With MS-PBEl, we obtain for CsKTiF6 (P312) a calculated band gap of 5.39 eV. With BLYP, we obtain for the rubidium palladium fluoride Rb2PdF5 (P4/mmm) ((100) plane strained biaxially by +1.2%) a calculated band gap of 0.00 eV. With HISS, we obtain for Ba3 Cu2 O5 Sc2 Te2 (I4/mmm) a calculated band gap of 2.63 eV. With r2SCAN+rVV10, we obtain for the sodium lead cadmium chloride Na2PbCdCl6 (R3) (+1% [1-100] uniaxial strain) a calculated band gap of 3.95 eV. Calculations on Ag2 Al2 S1 Se3 (C2) with DFT (PBEsol) yield a calculated band gap of 1.29 eV. With HSE06 hybrid DFT, we obtain for Al2 As5 B1 Ga2 (R3m) a calculated band gap of 0.83 eV. With HSEsol, we obtain for intermetallic CrFe4Pt (F-43m) a calculated band gap of 0.00 eV. Calculations on Al1 B3 Ga1 N5 (R3m) ((0001) plane strained biaxially by +0.75%) with HSEsol yield a calculated band gap of 3.69 eV. Calculations on CdZn2SSe2 (Cm) (+1% uniaxial strain along [100]) with DD-r2SCANH yield a calculated band gap of 2.49 eV. With HSE06 hybrid DFT, we obtain for Fr2AsOCl4F (I4mm) (-2.4% uniaxial strain along [001]) a calculated band gap of 3.57 eV. With GW (G0W0 from HSE06), we obtain for Br1 K1 O6 Pd1 (P312) a calculated band gap of 4.13 eV. With HISS, we obtain for CdHg3Te4 (I-42m) a calculated band gap of 0.65 eV. Calculations on In2Te3 (R-3c) (on the lattice of Sc2Te3) with AM05 yield a calculated band gap of 0.00 eV. Experiment gives unstrained In2Te3 (α, cubic, F-43m) a band gap of 1.02 eV. With DD-RSH-CAM, we obtain for Ge1 In2 O6 Zn1 (R-3) a calculated band gap of 4.34 eV. Calculations on the magnesium mercury sulfide Mg3HgS4 (P-43m) with HSE06 hybrid DFT yield a calculated band gap of 3.00 eV. Calculations on Ge1 Pb4 Te5 (I4/mmm) with optB88-vdW yield a calculated band gap of 0.73 eV. With HSE06 hybrid DFT, we obtain for intermetallic CsNa2Bi (Pmmn) a calculated band gap of 0.38 eV. Calculations on Hf2 N2 Te1 (P63/mmc) with DFT (PBEsol) yield a calculated band gap of 0.00 eV. With HSE06 hybrid DFT, we obtain for BaBiSbO6 (P312) a calculated band gap of 3.33 eV. Calculations on Mo1 Nb1 Se1 Te3 (P3m1) (under biaxial strain of +3% in the (0001) plane, other dimensions fixed) with PBEsol+DMFT yield a calculated band gap of 0.00 eV. Calculations on O6 Se2 Sn1 (P21/c) ((100) plane strained biaxially by -1.2%) with r2SCANh yield a calculated band gap of 4.85 eV. With HSE06 hybrid DFT, we obtain for intermetallic Sc2RuIn (P4/mmm) (1 GPa) a calculated band gap of 0.00 eV. Calculations on Be1 Hg1 Mg2 Te6 Zn2 (C2) with HSE06 hybrid DFT yield a calculated band gap of 2.09 eV. With GW (G0W0 from HSE06), we obtain for intermetallic TaMnCoAl (F-43m) (4.5 GPa) a calculated band gap of 0.72 eV. With HSE06 hybrid DFT, we obtain for As1 Rh4 Sb3 Se4 (R3) a calculated band gap of 1.08 eV. With GW (G0W0 from HSE06), we obtain for the strontium lead tin oxide SrPbSn2O6 (R3) a calculated band gap of 4.39 eV. Calculations on the scandium aluminum nitride Sc3AlN4 (Pm-3m) ((001) plane strained biaxially by +3%) with HSE06 hybrid DFT yield a calculated band gap of 1.42 eV. Calculations on Pb4GeSe3Te2 (R3m) (on the lattice of Pb4SnSe3Te2) with optB88-vdW (remark: doubtful: the cells may differ in a second way, such as a distortion that only some of them made, so their differences needn't come from the stated change) yield a calculated band gap of 0.69 eV. With r2SCAN meta-GGA, we obtain for bcc Ta ((111) plane strained biaxially by -0.5%) a calculated band gap of 0.00 eV. Measurements on unstrained Ta (Im-3m) find a band gap of 0 eV (a metal, no gap). Calculations on Br1 Lu3 O4 (P4/mmm) (fixed La3O4Br cell) with r2SCAN meta-GGA yield a calculated band gap of 2.39 eV. Calculations on SrCu2Al (R-3m) with DFT-LDA yield a calculated band gap of 0.00 eV. With HSE06 hybrid DFT, we obtain for Cd1 S1 Se1 Zn1 (R3m) (uniaxially strained by -4.5% along [0001], zero transverse strain) a calculated band gap of 1.86 eV. As measured, Cd0.5Zn0.5S0.5Se0.5 (wurtzite, P63mc) has a band gap of 2.43 eV (film, 300 K, optical transmission).